First-principles data

Crystal & Symmetry & experiment & Method & Result \\
\hline
rhombohedral MgCaS$_{2}$ & R-3m, rhombohedral & - & Boltzmann equation in r²SCAN & wave-like tunneling fraction of the lattice thermal conductivity at 300 K from the Boltzmann transport equation with r2SCAN 2.75 %; r2SCAN Boltzmann-transport lattice thermal conductivity anisotropy (highest/lowest direction) at 300 K 1.17; lowest directional κ$_{L}$ at 300 K (r2SCAN, phonon BTE) 8.93 W m⁻¹ K⁻¹; mean relative phonon linewidth at 300 K (r2SCAN) 1.3 %; average κ$_{L}$ at 300 K (BTE, r2SCAN) 9.44 W m⁻¹ K⁻¹ \\
tetragonal GaInN$_{2}$ & I-42d, tetragonal & - & Boltzmann equation in r²SCAN & wave-like tunneling fraction of the lattice thermal conductivity at 300 K from the Boltzmann transport equation with r2SCAN 0.47 %; r2SCAN Boltzmann-transport lattice thermal conductivity anisotropy (highest/lowest direction) at 300 K 1.06; lowest directional κ$_{L}$ at 300 K (r2SCAN, phonon BTE) 60.64 W m⁻¹ K⁻¹; average frequency-normalised phonon linewidth at 300 K (Boltzmann transport, r2SCAN) 0.26 %; average κ$_{L}$ at 300 K (BTE, r2SCAN) 63.01 W m⁻¹ K⁻¹ \\
trigonal Na$_{6}$OTe$_{2}$ & P-3m1, trigonal & - & Boltzmann equation in r²SCAN & wave-like tunneling fraction of the lattice thermal conductivity at 300 K from the Boltzmann transport equation with r2SCAN 20.77 %; r2SCAN Boltzmann-transport lattice thermal conductivity anisotropy (highest/lowest direction) at 300 K 1.27; lowest directional κ$_{L}$ at 300 K (r2SCAN, phonon BTE) 0.93 W m⁻¹ K⁻¹; average frequency-normalised phonon linewidth at 300 K (Boltzmann transport, r2SCAN) 6.41 %; average κ$_{L}$ at 300 K (BTE, r2SCAN) 1.01 W m⁻¹ K⁻¹; r2SCAN orientationally averaged lattice thermal conductivity κ$_{lat}$ for 20 nm grains at 300 K 0.743 W m⁻¹ K⁻¹ \\
monoclinic In$_{2}$Ba$_{3}$P$_{4}$ & C2/c, monoclinic & - & Boltzmann equation in r²SCAN & wave-like tunneling fraction of the lattice thermal conductivity at 300 K from the Boltzmann transport equation with r2SCAN 9.61 %; κ$_{ph}$ anisotropy (most conductive over least conductive direction) at T = 300 K in r2SCAN 1.21; smallest principal value of the lattice thermal conductivity tensor at 300 K calculated with the r²SCAN functional 1.21 W m⁻¹ K⁻¹; mean relative phonon linewidth at 300 K (r2SCAN) 2.2 %; average κ$_{L}$ at 300 K (BTE, r2SCAN) 1.37 W m⁻¹ K⁻¹ \\
CuAu-ordered CuInS2 & P-4m2 & CuInS2 (chalcopyrite, I-42d): thermal conductivity = 0.037 W/(cm K) & Boltzmann equation in r²SCAN & wave-like tunneling fraction of the lattice thermal conductivity at 300 K from the Boltzmann transport equation with r2SCAN 0.68 %; κ$_{ph}$ anisotropy (most conductive over least conductive direction) at T = 300 K in r2SCAN 1.17; smallest principal value of the lattice thermal conductivity tensor at 300 K calculated with the r²SCAN functional 8.53 W m⁻¹ K⁻¹; mean relative phonon linewidth at 300 K (r2SCAN) 1.8 %; average κ$_{L}$ at 300 K (BTE, r2SCAN) 9.49 W m⁻¹ K⁻¹ \\
tetragonal InZn$_{2}$AgTe$_{4}$ & I-42m, tetragonal & - & Boltzmann equation in r²SCAN+rVV10 & wave-like tunneling fraction of the lattice thermal conductivity at 300 K from the Boltzmann transport equation with r2SCAN 2.39 %; r2SCAN Boltzmann-transport lattice thermal conductivity anisotropy (highest/lowest direction) at 300 K 1.14; lowest directional κ$_{L}$ at 300 K (r2SCAN, phonon BTE) 3.33 W m⁻¹ K⁻¹; average frequency-normalised phonon linewidth at 300 K (Boltzmann transport, r2SCAN) 1.81 %; average κ$_{L}$ at 300 K (BTE, r2SCAN) 3.64 W m⁻¹ K⁻¹ \\
orthorhombic Ra$_{2}$Si & Pnma, orthorhombic & - & Boltzmann equation in r²SCAN & wave-like tunneling fraction of the lattice thermal conductivity at 300 K from the Boltzmann transport equation with r2SCAN 10.67 %; κ$_{ph}$ anisotropy (most conductive over least conductive direction) at T = 300 K in r2SCAN 1.11; smallest principal value of the lattice thermal conductivity tensor at 300 K calculated with the r²SCAN functional 0.76 W m⁻¹ K⁻¹; mean relative phonon linewidth at 300 K (r2SCAN) 2.9 %; average κ$_{L}$ at 300 K (BTE, r2SCAN) 0.81 W m⁻¹ K⁻¹ \\
monoclinic AlGaTe$_{3}$ & Cc, monoclinic & - & Boltzmann equation in r²SCAN & wave-like tunneling fraction of the lattice thermal conductivity at 300 K from the Boltzmann transport equation with r2SCAN 1.15 %; r2SCAN Boltzmann-transport lattice thermal conductivity anisotropy (highest/lowest direction) at 300 K 1.51; lowest directional κ$_{L}$ at 300 K (r2SCAN, phonon BTE) 3.28 W m⁻¹ K⁻¹; mean relative phonon linewidth at 300 K (r2SCAN) 0.9 %; average κ$_{L}$ at 300 K (BTE, r2SCAN) 4.14 W m⁻¹ K⁻¹ \\
ZnBe3Te4 & P-43m & - & Boltzmann equation in r²SCAN & wave-like tunneling fraction of the lattice thermal conductivity at 300 K from the Boltzmann transport equation with r2SCAN 0.71 %; r2SCAN Boltzmann-transport lattice thermal conductivity anisotropy (highest/lowest direction) at 300 K 1.00; lowest directional κ$_{L}$ at 300 K (r2SCAN, phonon BTE) 24.44 W m⁻¹ K⁻¹; mean relative phonon linewidth at 300 K (r2SCAN) 0.5 %; lattice thermal conductivity (κ$_{xx}$ + κ$_{yy}$ + κ$_{zz}$)/3 at 300 K in r2SCAN 24.44 W m⁻¹ K⁻¹ \\
monoclinic Ga$_{11}$ZnCo$_{4}$ & P2/m, monoclinic & - & Boltzmann equation in r²SCAN & wave-like tunneling fraction of the lattice thermal conductivity at 300 K from the Boltzmann transport equation with r2SCAN 15.67 %; mean relative phonon linewidth at 300 K (r2SCAN) 2.9 % \\
SrBi2O4 & C2/m & - & Boltzmann equation in r²SCAN+rVV10 & wave-like tunneling fraction of the lattice thermal conductivity at 300 K from the Boltzmann transport equation with r2SCAN 12.57 %; r2SCAN Boltzmann-transport lattice thermal conductivity anisotropy (highest/lowest direction) at 300 K 5.51; minimum over directions of the lattice thermal conductivity (LTC) at 300 K using r²SCAN with a dispersion correction 0.90 W m⁻¹ K⁻¹; mean phonon Γ/ω (r2SCAN+vdW, 300 K) 4.3 %; average κ$_{L}$ at 300 K (BTE, r2SCAN) 2.48 W m⁻¹ K⁻¹ \\
CaO3 & Aea2 & - & Boltzmann equation in r²SCAN & wave-like tunneling fraction of the lattice thermal conductivity at 300 K from the Boltzmann transport equation with r2SCAN 13.38 %; r2SCAN Boltzmann-transport lattice thermal conductivity anisotropy (highest/lowest direction) at 300 K 1.14; lowest directional κ$_{L}$ at 300 K (r2SCAN, phonon BTE) 2.76 W m⁻¹ K⁻¹; mean relative phonon linewidth at 300 K (r2SCAN) 5.7 %; lattice thermal conductivity (κ$_{xx}$ + κ$_{yy}$ + κ$_{zz}$)/3 at 300 K in r2SCAN 3 W m⁻¹ K⁻¹ \\
tetragonal SrLi$_{2}$SiTe$_{4}$ & I-42m, tetragonal & - & Boltzmann equation in r²SCAN+rVV10 & wave-like tunneling fraction of the lattice thermal conductivity at 300 K from the Boltzmann transport equation with r2SCAN 6.04 %; r2SCAN Boltzmann-transport lattice thermal conductivity anisotropy (highest/lowest direction) at 300 K 1.24; lowest directional κ$_{L}$ at 300 K (r2SCAN, phonon BTE) 1.27 W m⁻¹ K⁻¹; average frequency-normalised phonon linewidth at 300 K (Boltzmann transport, r2SCAN) 2.43 %; average κ$_{L}$ at 300 K (BTE, r2SCAN) 1.47 W m⁻¹ K⁻¹ \\
tetragonal Ca$_{4}$As$_{2}$S & I-42d, tetragonal & - & Boltzmann equation in r²SCAN+rVV10 & wave-like tunneling fraction of the lattice thermal conductivity at 300 K from the Boltzmann transport equation with r2SCAN 14.71 %; r2SCAN Boltzmann-transport lattice thermal conductivity anisotropy (highest/lowest direction) at 300 K 1.22; lowest directional κ$_{L}$ at 300 K (r2SCAN, phonon BTE) 2.13 W m⁻¹ K⁻¹; average frequency-normalised phonon linewidth at 300 K (Boltzmann transport, r2SCAN) 1.79 %; average κ$_{L}$ at 300 K (BTE, r2SCAN) 2.29 W m⁻¹ K⁻¹ \\
wurtz-kesterite ZnCu$_{2}$SiS$_{4}$ & - & - & Boltzmann equation in r²SCAN & wave-like tunneling fraction of the lattice thermal conductivity at 300 K from the Boltzmann transport equation with r2SCAN 2.00 %; r2SCAN Boltzmann-transport lattice thermal conductivity anisotropy (highest/lowest direction) at 300 K 1.17; lowest directional κ$_{L}$ at 300 K (r2SCAN, phonon BTE) 5.77 W m⁻¹ K⁻¹; average frequency-normalised phonon linewidth at 300 K (Boltzmann transport, r2SCAN) 2.60 %; lattice thermal conductivity (κ$_{xx}$ + κ$_{yy}$ + κ$_{zz}$)/3 at 300 K in r2SCAN 6.1 W m⁻¹ K⁻¹ \\
Na2AuP & Cmcm & - & Boltzmann equation in r²SCAN & wave-like tunneling fraction of the lattice thermal conductivity at 300 K from the Boltzmann transport equation with r2SCAN 13.58 %; r2SCAN Boltzmann-transport lattice thermal conductivity anisotropy (highest/lowest direction) at 300 K 1.19; lowest directional κ$_{L}$ at 300 K (r2SCAN, phonon BTE) 1.18 W m⁻¹ K⁻¹; average frequency-normalised phonon linewidth at 300 K (Boltzmann transport, r2SCAN) 5.67 %; average κ$_{L}$ at 300 K (BTE, r2SCAN) 1.32 W m⁻¹ K⁻¹ \\
rhombohedral WLu$_{6}$O$_{12}$ & R-3, rhombohedral & - & Boltzmann equation in r²SCAN & wave-like tunneling fraction of the lattice thermal conductivity at 300 K from the Boltzmann transport equation with r2SCAN 13.03 %; average frequency-normalised phonon linewidth at 300 K (Boltzmann transport, r2SCAN) 2.44 % \\
ilmenite-type NbLiO$_{3}$ & - & - & Boltzmann equation in r²SCAN & wave-like tunneling fraction of the lattice thermal conductivity at 300 K from the Boltzmann transport equation with r2SCAN 19.11 %; r2SCAN+rVV10 anisotropy ratio (max/min) of the lattice thermal conductivity at 300 K 1.36; minimum over directions of the lattice thermal conductivity (LTC) at 300 K using r²SCAN with a dispersion correction 2.36 W m⁻¹ K⁻¹; mean phonon Γ/ω (r2SCAN+vdW, 300 K) 7.4 %; average lattice thermal conductivity at 300 K (r2SCAN, dispersion-corrected for layered and chain structures) 2.93 W m⁻¹ K⁻¹ \\
Ga8O5(BO4)(BO3)3 & Cm & - & Boltzmann equation in r²SCAN & wave-like tunneling fraction of the lattice thermal conductivity at 300 K from the Boltzmann transport equation with r2SCAN 8.00 %; r2SCAN Boltzmann-transport lattice thermal conductivity anisotropy (highest/lowest direction) at 300 K 1.84; lowest directional κ$_{L}$ at 300 K (r2SCAN, phonon BTE) 4.00 W m⁻¹ K⁻¹; average frequency-normalised phonon linewidth at 300 K (Boltzmann transport, r2SCAN) 1.60 %; average κ$_{L}$ at 300 K (BTE, r2SCAN) 5.37 W m⁻¹ K⁻¹; r2SCAN orientationally averaged lattice thermal conductivity κ$_{lat}$ for 20 nm grains at 300 K 2.09 W m⁻¹ K⁻¹ \\
trigonal GaGeO$_{3}$ & P-31m, trigonal & - & Boltzmann equation in r²SCAN & wave-like tunneling fraction of the lattice thermal conductivity at 300 K from the Boltzmann transport equation with r2SCAN 2.00 %; r2SCAN Boltzmann-transport lattice thermal conductivity anisotropy (highest/lowest direction) at 300 K 1.49; lowest directional κ$_{L}$ at 300 K (r2SCAN, phonon BTE) 20.09 W m⁻¹ K⁻¹; average frequency-normalised phonon linewidth at 300 K (Boltzmann transport, r2SCAN) 1.30 %; average κ$_{L}$ at 300 K (BTE, r2SCAN) 26.71 W m⁻¹ K⁻¹; r2SCAN orientationally averaged lattice thermal conductivity κ$_{lat}$ for 20 nm grains at 300 K 5.3 W m⁻¹ K⁻¹ \\
monoclinic YSbSe$_{3}$ & P2$_{1}$/m, monoclinic & - & Boltzmann equation in r²SCAN+rVV10 & wave-like tunneling fraction of the lattice thermal conductivity at 300 K from the Boltzmann transport equation with r2SCAN 3.51 %; average frequency-normalised phonon linewidth at 300 K (Boltzmann transport, r2SCAN) 1.41 % \\
MgZnTe2 & P-4m2 & - & Boltzmann equation in r²SCAN+rVV10 & wave-like tunneling fraction of the lattice thermal conductivity at 300 K from the Boltzmann transport equation with r2SCAN 0.38 %; r2SCAN Boltzmann-transport lattice thermal conductivity anisotropy (highest/lowest direction) at 300 K 1.17; lowest directional κ$_{L}$ at 300 K (r2SCAN, phonon BTE) 10.64 W m⁻¹ K⁻¹; average frequency-normalised phonon linewidth at 300 K (Boltzmann transport, r2SCAN) 0.93 %; average κ$_{L}$ at 300 K (BTE, r2SCAN) 11.81 W m⁻¹ K⁻¹ \\
rhombohedral WCa$_{3}$O$_{6}$ & R-3, rhombohedral & - & Boltzmann equation in r²SCAN & wave-like tunneling fraction of the lattice thermal conductivity at 300 K from the Boltzmann transport equation with r2SCAN 6.89 %; r2SCAN Boltzmann-transport lattice thermal conductivity anisotropy (highest/lowest direction) at 300 K 1.09; lowest directional κ$_{L}$ at 300 K (r2SCAN, phonon BTE) 6.19 W m⁻¹ K⁻¹; mean relative phonon linewidth at 300 K (r2SCAN) 1.8 %; lattice thermal conductivity (κ$_{xx}$ + κ$_{yy}$ + κ$_{zz}$)/3 at 300 K in r2SCAN 6.55 W m⁻¹ K⁻¹ \\
Lu3Sb5O12 & I-43m & - & Boltzmann equation in r²SCAN & wave-like tunneling fraction of the lattice thermal conductivity at 300 K from the Boltzmann transport equation with r2SCAN 40.86 %; r2SCAN Boltzmann-transport lattice thermal conductivity anisotropy (highest/lowest direction) at 300 K 1.00; lowest directional κ$_{L}$ at 300 K (r2SCAN, phonon BTE) 1.25 W m⁻¹ K⁻¹; average frequency-normalised phonon linewidth at 300 K (Boltzmann transport, r2SCAN) 5.50 %; average κ$_{L}$ at 300 K (BTE, r2SCAN) 1.25 W m⁻¹ K⁻¹; r2SCAN orientationally averaged lattice thermal conductivity κ$_{lat}$ for 20 nm grains at 300 K 0.877 W m⁻¹ K⁻¹ \\
rhombohedral CdMgO$_{2}$ & R-3m, rhombohedral & - & Boltzmann equation in r²SCAN & wave-like tunneling fraction of the lattice thermal conductivity at 300 K from the Boltzmann transport equation with r2SCAN 3.80 %; r2SCAN Boltzmann-transport lattice thermal conductivity anisotropy (highest/lowest direction) at 300 K 1.12; smallest principal value of the lattice thermal conductivity tensor at 300 K calculated with the r²SCAN functional 8.10 W m⁻¹ K⁻¹; average frequency-normalised phonon linewidth at 300 K (Boltzmann transport, r2SCAN) 2.55 %; average κ$_{L}$ at 300 K (BTE, r2SCAN) 8.73 W m⁻¹ K⁻¹ \\
monoclinic CuP$_{2}$ & P2$_{1}$/c, monoclinic & thermal conductivity = 4.66 W/(m K) (single crystal, in the basal plane, 300 K, less the electrons' part, steady-state comparative method) & Boltzmann equation in r²SCAN & wave-like tunneling fraction of the lattice thermal conductivity at 300 K from the Boltzmann transport equation with r2SCAN 6.09 %; r2SCAN Boltzmann-transport lattice thermal conductivity anisotropy (highest/lowest direction) at 300 K 1.33; lowest directional κ$_{L}$ at 300 K (r2SCAN, phonon BTE) 2.52 W m⁻¹ K⁻¹; average frequency-normalised phonon linewidth at 300 K (Boltzmann transport, r2SCAN) 3.14 %; lattice thermal conductivity (κ$_{xx}$ + κ$_{yy}$ + κ$_{zz}$)/3 at 300 K in r2SCAN 2.84 W m⁻¹ K⁻¹ \\
langasite-type NbGa$_{3}$Ba$_{3}$Si$_{2}$O$_{14}$ & - & - & Boltzmann equation in r²SCAN & wave-like tunneling fraction of the lattice thermal conductivity at 300 K from the Boltzmann transport equation with r2SCAN 14.00 %; r2SCAN Boltzmann-transport lattice thermal conductivity anisotropy (highest/lowest direction) at 300 K 1.50; lowest directional κ$_{L}$ at 300 K (r2SCAN, phonon BTE) 2.37 W m⁻¹ K⁻¹; mean relative phonon linewidth at 300 K (r2SCAN) 2.5 %; average κ$_{L}$ at 300 K (BTE, r2SCAN) 2.76 W m⁻¹ K⁻¹ \\
NaDyO2 & C2/c & - & Boltzmann equation in r²SCAN & wave-like tunneling fraction of the lattice thermal conductivity at 300 K from the Boltzmann transport equation with r2SCAN 8.00 %; r2SCAN Boltzmann-transport lattice thermal conductivity anisotropy (highest/lowest direction) at 300 K 1.44; lowest directional κ$_{L}$ at 300 K (r2SCAN, phonon BTE) 4.11 W m⁻¹ K⁻¹; mean relative phonon linewidth at 300 K (r2SCAN) 2.3 %; average κ$_{L}$ at 300 K (BTE, r2SCAN) 4.89 W m⁻¹ K⁻¹ \\
scheelite-type ZrGeO$_{4}$ & - & - & Boltzmann equation in r²SCAN & wave-like tunneling fraction of the lattice thermal conductivity at 300 K from the Boltzmann transport equation with r2SCAN 2.94 %; r2SCAN Boltzmann-transport lattice thermal conductivity anisotropy (highest/lowest direction) at 300 K 1.59; lowest directional κ$_{L}$ at 300 K (r2SCAN, phonon BTE) 9.52 W m⁻¹ K⁻¹; average frequency-normalised phonon linewidth at 300 K (Boltzmann transport, r2SCAN) 1.10 %; lattice thermal conductivity (κ$_{xx}$ + κ$_{yy}$ + κ$_{zz}$)/3 at 300 K in r2SCAN 13.3 W m⁻¹ K⁻¹ \\
chalcopyrite AlAgS$_{2}$ & I-42d, tetragonal & - & Boltzmann equation in r²SCAN+rVV10 & wave-like tunneling fraction of the lattice thermal conductivity at 300 K from the Boltzmann transport equation with r2SCAN 16.24 %; r2SCAN Boltzmann-transport lattice thermal conductivity anisotropy (highest/lowest direction) at 300 K 1.11; lowest directional κ$_{L}$ at 300 K (r2SCAN, phonon BTE) 0.98 W m⁻¹ K⁻¹; average frequency-normalised phonon linewidth at 300 K (Boltzmann transport, r2SCAN) 4.19 %; average κ$_{L}$ at 300 K (BTE, r2SCAN) 1.05 W m⁻¹ K⁻¹; mean phonon thermal conductivity κ$_{ph}$ at 300 K and 20 nm grain size calculated using r2SCAN with van der Waals corrections 0.776 W m⁻¹ K⁻¹ \\
BaMn2Bi2 & P-3m1 & - & Boltzmann equation in r²SCAN & wave-like tunneling fraction of the lattice thermal conductivity at 300 K from the Boltzmann transport equation with r2SCAN 1.07 %; average frequency-normalised phonon linewidth at 300 K (Boltzmann transport, r2SCAN) 1.17 % \\
monoclinic GaK$_{3}$Te$_{3}$ & P2$_{1}$/c, monoclinic & - & Boltzmann equation in r²SCAN & wave-like tunneling fraction of the lattice thermal conductivity at 300 K from the Boltzmann transport equation with r2SCAN 24.95 %; r2SCAN Boltzmann-transport lattice thermal conductivity anisotropy (highest/lowest direction) at 300 K 1.22; lowest directional κ$_{L}$ at 300 K (r2SCAN, phonon BTE) 0.39 W m⁻¹ K⁻¹; average frequency-normalised phonon linewidth at 300 K (Boltzmann transport, r2SCAN) 4.50 %; average κ$_{L}$ at 300 K (BTE, r2SCAN) 0.42 W m⁻¹ K⁻¹; r2SCAN orientationally averaged lattice thermal conductivity κ$_{lat}$ for 20 nm grains at 300 K 0.271 W m⁻¹ K⁻¹ \\